Computed values

PbSi3CGe3 (#160), at 6 GPa; DFT-PBE; density of states within about 0.2 eV of the Fermi level 0.252 states/eV per atom
WMn2Sn intermetallic (#225), +2.4% biaxial strain in the (001) plane; DFT-PBE; volume 14.5 Å³ per atom; vs expt.: unstrained WMn2Sn (Fm-3m): volume = 15.75 Å³/atom (diffraction)
Co2NiCu (I4/mmm); DFT-PBE (remark: without LO-TO splitting); highest zone-center phonon 263 cm⁻¹
scandium yttrium tantalum oxide (ScYTa2O8) (#5); SevenNet-l3i5 (machine-learned potential); lowest optical phonon at the zone centre (negative if imaginary) 99.62 cm⁻¹
magnesium thallium arsenide (MgTl2As2) (#166); DFT (r2SCAN); density of states within about 0.2 eV of the Fermi level 0.211 states/eV per atom
lithium metaplumbate (#15); DFT-PBEsol; mean distance from the Pb site to its 6 nearest neighbours 2.178 Å
BeCdSi2P4 (I-4); DFT-PBE; lowest optical phonon at the zone centre (negative if imaginary) 103.1 cm⁻¹; mean electronic relative permittivity 10.46; long-wavelength refractive index (mean over directions) 3.233
hafnium tin oxide (HfSn3O8) (#12); DFT (r2SCAN) (remark: doubtful: it includes the strain energy of another functional's geometry); formation energy -2.32 eV per atom